r2SCAN meta-GGA gives rhombohedral Al$_{4}$HfZr$_{2}$C$_{6}$ (aluminum hafnium zirconium carbide) in R$\bar{3}$m, no. 166 a V/N of 12.1 Å^3/atom. SevenNet-l3i5 (machine-learned potential) predicts that orthorhombic Ti-Ni compound Ti$_{3}$Ni in Cmcm, no. 63 (remark: doubtful: it relaxed to a cell whose proportions differ from the given one's by over 8%) has a V/N of 15.5 Å^3/atom. r2SCAN meta-GGA gives trigonal RbLiPdF$_{6}$ (rubidium lithium palladium fluoride) in P312, no. 149 a V/N of 16.2 Å^3/atom. DFT (PBEsol) gives Ta4Pd in Fmmm a V/N of 17.0 Å^3/atom. r2SCAN meta-GGA predicts that rhombohedral SrBiO$_{3}$ (strontium bismuth oxide) in R$\bar{3}$, no. 148 has a V/N of 15.8 Å^3/atom. In the lab, SrBiO3 (P21/c) shows a volume of 15.38 Å³/atom (diffraction). HSE06 hybrid DFT gives rhombohedral HgB$_{2}$SnO$_{6}$ in R$\bar{3}$, no. 148 a V/N of 11.1 Å^3/atom. DFT (PBEsol) predicts that tetragonal Cr-Ga-Sn compound Cr$_{12}$GaSn$_{2}$ in I4/m, no. 87 has a V/N of 12.4 Å^3/atom. r2SCAN meta-GGA gives orthorhombic Cd$_{2}$HgTe$_{3}$ (cadmium mercury telluride) in Pmn2$_{1}$, no. 31 a V/N of 35.3 Å^3/atom. DFT (PBEsol) gives Zn4Se5O3 in P-43m a V/N of 16.5 Å^3/atom. rev-vdW-DF2 gives monoclinic Ga$_{8}$Te$_{5}$SeS$_{2}$ in Pm, no. 6 a V/N of 27.9 Å^3/atom. vdW-DF2 predicts that tetragonal CaSnS$_{2}$ (calcium tin sulfide) in P4/mmm, no. 123 has a V/N of 26.0 Å^3/atom. BEEF-vdW predicts that monoclinic Nb$_{4}$Rh$_{4}$As$_{3}$P in Pm, no. 6 has a V/N of 15.4 Å^3/atom. PET-MAD-S 1.6 (machine-learned potential) predicts that HfZrRe4 in P63mc has a V/N of 17.2 Å^3/atom. r2SCAN meta-GGA predicts that monoclinic Pd$_{3}$Au$_{2}$SnAs$_{2}$ (palladium gold tin arsenide) in Cm, no. 8 (remark: doubtful: it relaxed to a cell whose proportions differ from the given one's by over 8%) has a V/N of 18.3 Å^3/atom. DFT (PBEsol) predicts that rhombohedral In$_{5}$Ga$_{3}$NAs$_{7}$ in R3, no. 146 has a V/N of 22.1 Å^3/atom. DFT (PBEsol) predicts that orthorhombic Ba-Sr-Hg-Bi compound BaSrHgBi$_{2}$ in Cmc2$_{1}$, no. 36 has a V/N of 35.6 Å^3/atom. DFT-LDA predicts that IrRh in Pmmn has a V/N of 13.5 Å^3/atom. MACE-MPA-0 (machine-learned potential) gives tetragonal Fe-Zn compound FeZn$_{2}$ in I4/mmm, no. 139 a V/N of 13.2 Å^3/atom. r2SCAN0 gives BiInRb$_2$I$_6$ in R3, #146 a V/N of 48.6 Å^3/atom. MACE-MPA-0 (machine-learned potential) gives rhombohedral Cs$_{4}$SSe in R$\bar{3}$m, no. 166 a V/N of 48.5 Å^3/atom. r2SCAN+D3(BJ)-ATM gives InGaSe3 in Cc a V/N of 27.0 Å^3/atom. MACE-MPA-0 (machine-learned potential) predicts that hexagonal Ni$_{6}$TiSi$_{4}$ (nickel titanium silicide) in P$\bar{6}$m2, no. 187 has a V/N of 12.0 Å^3/atom. MACE-MPA-0 (machine-learned potential) predicts that cubic LaSm$_{3}$N$_{4}$ (lanthanum samarium nitride) in Pm$\bar{3}$m, no. 221 has a V/N of 16.9 Å^3/atom. r2SCAN meta-GGA predicts that tetragonal Co$_{8}$Li$_{3}$ZnGe$_{4}$ (cobalt lithium zinc germanide) in I4/mmm, no. 139 has a V/N of 11.2 Å^3/atom.